1. PdCo5GeSi5 [#25]: MACE-MPA-0 (machine-learned potential) (remark: without LO-TO splitting) highest phonon wavenumber at q = 0 (without LO–TO splitting) 353 1/cm
2. zinc-blende CdS: SevenNet-l3i5 (machine-learned potential) (remark: without LO-TO splitting) highest phonon wavenumber at q = 0 (without LO–TO splitting) 215 1/cm; vs observed: CdS (F-43m): highest zone-centre phonon = 246 cm⁻¹ (film, 4.1 nm, 100 K, in situ resonant Raman)
3. rock-salt PbTe [#225]: CHGNet 0.3.0 (machine-learned potential) (remark: without LO-TO splitting) highest phonon wavenumber at q = 0 (without LO–TO splitting) 27 1/cm; vs observed: highest zone-centre phonon = 18 cm⁻¹ (rock salt, 5 K, optical spectroscopy)
4. IrCuAl2 [P4/mmm]: PET-MAD-S 1.6 (machine-learned potential) (remark: without LO-TO splitting) highest phonon wavenumber at q = 0 (without LO–TO splitting) 381 1/cm
5. rock-salt HfC [Fm-3m], +1% uniaxial strain along [001]: PBEsol (remark: without LO-TO splitting) highest phonon wavenumber at q = 0 (without LO–TO splitting) 472 1/cm
6. cubic Rb2AgSbCl6: PBEsol (remark: without LO-TO splitting) highest phonon wavenumber at q = 0 (without LO–TO splitting) 278 1/cm
7. ZrVN2 [P-6m2]: SevenNet-0 (machine-learned potential) (remark: without LO-TO splitting) highest phonon wavenumber at q = 0 (without LO–TO splitting) 579 1/cm
8. SrZrN2 [#166], -2.4% biaxial strain in the (0001) plane, other dimensions held: LDA (remark: without LO-TO splitting) highest phonon wavenumber at q = 0 (without LO–TO splitting) 637 1/cm
9. ScGa2Y3N6 [#8]: PBEsol (remark: without LO-TO splitting) highest phonon wavenumber at q = 0 (without LO–TO splitting) 708 1/cm
10. BeTi [#221]: PET-OMat-S (machine-learned potential) (remark: without LO-TO splitting) highest phonon wavenumber at q = 0 (without LO–TO splitting) 474 1/cm
11. D022 TaAl3: EAM (force field) (remark: without LO-TO splitting) highest phonon wavenumber at q = 0 (without LO–TO splitting) 277 1/cm
12. Ba2Zr2N3F3 [P4mm]: PET-MAD-S 1.6 (machine-learned potential) (remark: without LO-TO splitting) highest phonon wavenumber at q = 0 (without LO–TO splitting) 853 1/cm
13. CdBi2O6 [#136]: MACE-MPA-0 (machine-learned potential) (remark: without LO-TO splitting) highest phonon wavenumber at q = 0 (without LO–TO splitting) 599 1/cm
14. HgS [F-43m], on the lattice of HgSe: Stillinger-Weber (force field) (remark: without LO-TO splitting) highest phonon wavenumber at q = 0 (without LO–TO splitting) 311 1/cm; vs observed: HgS (F-43m): highest zone-centre phonon = 177 cm⁻¹ (film, optical spectra)
15. ordered W0.5Mo0.5S2, two-dimensional (2D) nanosheet, +1% biaxial strain in its plane: Stillinger-Weber (force field) (remark: without LO-TO splitting) highest phonon wavenumber at q = 0 (without LO–TO splitting) 498 1/cm
16. tetragonal ZrO2, +2% uniaxial strain along [001], other dimensions held: rigid-ion Morse (force field) (remark: doubtful; without LO-TO splitting) highest phonon wavenumber at q = 0 (without LO–TO splitting) 709 1/cm; vs observed: unstrained ZrO2 (tetragonal, P42/nmc): highest zone-centre phonon = 648 cm⁻¹ (powder, Raman spectroscopy)
17. anatase TiO2 [I41/amd]: PBEsol (remark: without LO-TO splitting) highest phonon wavenumber at q = 0 (without LO–TO splitting) 622 1/cm; vs observed: highest zone-centre phonon = 639 cm⁻¹ (anatase, powder, Raman)
18. Fe7Pt [#65]: EAM (force field) (remark: without LO-TO splitting) highest phonon wavenumber at q = 0 (without LO–TO splitting) 317 1/cm
19. ordered Ta1.5Nb0.5Se5 [#8]: MACE-MPA-0 (machine-learned potential) (remark: without LO-TO splitting) highest phonon wavenumber at q = 0 (without LO–TO splitting) 259 1/cm
20. Cd2AsCl [#160]: PBE+D3(BJ) (remark: without LO-TO splitting) highest phonon wavenumber at q = 0 (without LO–TO splitting) 196 1/cm
21. Pb2GeSiO8 [#115]: PET-OMat-S (machine-learned potential) (remark: without LO-TO splitting) highest phonon wavenumber at q = 0 (without LO–TO splitting) 983 1/cm
22. brizziite (NaSbO3), +1% biaxial strain in the (0001) plane: PBEsol (remark: without LO-TO splitting) highest phonon wavenumber at q = 0 (without LO–TO splitting) 630 1/cm
23. rock-salt TaC [#225], -2.4% biaxial strain in the (001) plane: PBEsol (remark: without LO-TO splitting) highest phonon wavenumber at q = 0 (without LO–TO splitting) 649 1/cm
24. PdBr2, two-dimensional (2D) nanosheet: SevenNet-0 (machine-learned potential) (remark: without LO-TO splitting) highest phonon wavenumber at q = 0 (without LO–TO splitting) 127 1/cm
25. zinc-blende AlAs [F-43m]: PBE+D3(BJ) (remark: without LO-TO splitting) highest phonon wavenumber at q = 0 (without LO–TO splitting) 362 1/cm; vs observed: highest zone-centre phonon = 363 cm⁻¹ (zinc blende, Raman)
26. tetragonal YC2 [#139]: MACE-MPA-0 (machine-learned potential) (remark: without LO-TO splitting) highest phonon wavenumber at q = 0 (without LO–TO splitting) 1647 1/cm
27. LiBi [P4/mmm], at 2 GPa: CHGNet 0.3.0 (machine-learned potential) (remark: without LO-TO splitting) highest phonon wavenumber at q = 0 (without LO–TO splitting) 183 1/cm
28. SrCaPCl [#123]: WC (remark: without LO-TO splitting) highest phonon wavenumber at q = 0 (without LO–TO splitting) 253 1/cm
29. MoTe2, sheet, +4% biaxial strain in its plane: LDA (remark: without LO-TO splitting) highest phonon wavenumber at q = 0 (without LO–TO splitting) 293 1/cm
30. A15 Ti3Ir [Pm-3n], -1.6% uniaxial strain along [111]: PBE (remark: without LO-TO splitting) highest phonon wavenumber at q = 0 (without LO–TO splitting) 321 1/cm
31. SiO2 [I-42d]: PET-OMat-S+D3(BJ) (machine-learned potential) (remark: without LO-TO splitting) highest phonon wavenumber at q = 0 (without LO–TO splitting) 1081 1/cm; vs observed: SiO2 (P42/mnm): highest zone-centre phonon = 966.2 cm⁻¹ (Raman)
32. rock-salt AlN, -3% biaxial strain in the (110) plane: MEAM (force field) (remark: without LO-TO splitting) highest phonon wavenumber at q = 0 (without LO–TO splitting) 617 1/cm; vs observed: AlN (F-43m): highest zone-centre phonon = 646 cm⁻¹ (film, infrared spectroscopic ellipsometry)